Calculated properties

LaAu (Pnma); DFT (r2SCAN); volume 28 Å3/atom
zincblende zinc sulphide (F-43m, #216); hybrid DFT (HSE06); calculated bandgap 3.3 eV; vs experiment: band gap 3.6 eV (sphalerite)
Cu2ZnGeSe4 (I-4); DFT (r2SCAN); volume 22 Å3/atom; vs experiment: Cu2ZnGeSe4 (I-42m): volume 21.73 Å³/atom (diffraction)
CaI2 (calcium iodide) (P-3m1, #164); optB86b-vdW; volume 40 Å3/atom
orthorhombic osmium diboride (Pmmn, #59); revPBE+D3; c33 826 GPa; c44 230 GPa; c66 208 GPa
FeSO4 (Pnma); MS2; formation energy from the elements -1.3 eV per atom; vs experiment: FeSO4 (phase not stated): formation enthalpy -928.4 kJ/mol, or -1.604 eV/atom (298 K)
CdEuGeS4 (Ama2, #40); r2SCAN+D3; cell length a 10.139 angstrom; unit cell dimension b 10.054 angstrom; lattice constant c 6.445 angstrom
akimotoite (magnesium metasilicate) (R-3, #148); revPBE+D3; c33 357 GPa; c44 106 GPa; c66 146 GPa; vs experiment: C33 382 GPa (ilmenite structure, 298 K), C44 106 GPa (ilmenite, single crystal), C66 152 GPa (ilmenite, single crystal)
B2 MgY; rev-vdW-DF2; c33 52.2 GPa; c44 39.0 GPa; c66 39.0 GPa; vs experiment: C44 39 GPa
Magnéli phase tetratitanium heptoxide; RPBE (remark: in its own antiferromagnetic order); net magnetic moment μ 0.0 μ_B/atom
gadolinium orthoferrite perovskite; vdW-DF2 (remark: in its own antiferromagnetic order); net magnetic moment μ 0.0 μ_B/atom; vs experiment: saturation moment per atom 0.0098 μB (orthoferrite, in a saturating field, weak ferromagnetic moment of canted antiferromagnet)
ReO3-type scandium trifluoride; PBE+D3; volume 17 Å3/atom; vs experiment: volume 16.15 Å³/atom (300 K, diffraction)
orthorhombic perovskite scandium aluminate; rev-vdW-DF2; K0 215 GPa; vs experiment: bulk modulus 232 GPa (orthorhombic perovskite, 298 K)
RbScSe2O6 (P63mc, #186), r²SCAN-relaxed geometry; PBEsol-1/2; calculated direct band gap 5.65 eV; vs experiment: optical gap 4.9 eV (298 K, UV-vis diffuse reflectance)
mixed-valence perovskite AuCsBr3; r2SCAN, corrected for spin-orbit coupling; calculated bandgap 0.7 eV; vs experiment: band gap 1.6 eV (optical measurement)
dolomite calcium magnesium carbonate (R-3, #148); B3LYP, Reuss's bound, as under hydrostatic pressure; K0 88 GPa; vs experiment: bulk modulus 94.8 GPa (trigonal, 298 K, adiabatic, Hill average from measured single-crystal stiffnesses, ultrasonic pulse)
Cr3C2 (chrome carbide) (Pnma, #62); DFT-PBEsol; formation energy from the elements -0.2 eV per atom; vs experiment: formation enthalpy -85.4 kJ/mol, or -0.177 eV/atom (298 K)
powellite (calcium molybdate); r2SCAN+rVV10; atomisation energy per atom 6.06 eV per atom
Bi2SrO6 (P-31m, #162); PBE0; volume 16 Å3/atom; vs experiment: volume 15.77 Å³/atom (diffraction)
cubic STO (Pm-3m, #221); PBE0; highest vibrational frequency at Γ including longitudinal-transverse optical splitting 786 cm⁻¹
cotunnite-type barium iodide; r2SCAN+rVV10; volume 42 Å3/atom; vs experiment: volume 42.18 Å³/atom (diffraction)
wurtzite aluminum nitride; DFT-PBE; static dielectric constant κ 9; vs experiment: static permittivity 8.5 (2H)
KSb (P21/c, #14); optB88-vdW; cell length a 7.165 angstrom; unit cell dimension b 6.976 angstrom; lattice constant c 13.366 angstrom; β 115.10 deg; vs experiment: a = 7.156, b = 6.917, c = 13.355 Å (diffraction, on the paper's own axes)
1T-platinum(IV) sulfide (P-3m1, #164), geometry from r2SCAN plus rVV10 nonlocal correlation; mBJ; calculated direct band gap 1.37 eV
hcp ruthenium metal; revPBE+D3; K0 344 GPa; vs experiment: bulk modulus 320.8 GPa (hcp)
TlBiTe2 (thallium bismuth telluride) (R-3m, #166); B3LYP; calculated direct band gap 1.34 eV
AgCd2GaS4 (Pmn21); HSE06+D3; cell length a 8.084 angstrom; unit cell dimension b 6.842 angstrom; lattice constant c 6.566 angstrom; vs experiment: a = 8.139, b = 6.939, c = 6.601 Å (293 K, diffraction, on the paper's own axes)
InBiBa2S5 (Cmc21, #36), geometry from r2SCAN plus rVV10 nonlocal correlation; r2SCANh; calculated bandgap 2.4 eV; vs experiment: optical gap 1.55 eV (powder, 298 K, diffuse reflectance)
clinopyroxene calcium magnesium metasilicate; RPBE; formation energy from the elements -2.7 eV per atom; vs experiment: formation enthalpy -3206.2 kJ/mol (diopside, 298 K)
Mg3SrSiN4 (I41/a, #88); optB88-vdW; cell length a 11.577 angstrom; lattice constant c 13.566 angstrom; vs experiment: a = 11.495, c = 13.512 Å (293 K, diffraction)
CuHg(SeO3)2 (P21/c); DFT (r2SCAN); cell length a 7.562 angstrom; unit cell dimension b 10.492 angstrom; lattice constant c 7.495 angstrom; β 94.67 deg
zincblende indium(III) antimonide (F-43m, #216); r2SCAN+D3; cell length a 6.522 angstrom; vs experiment: a = 6.48 Å (300 K)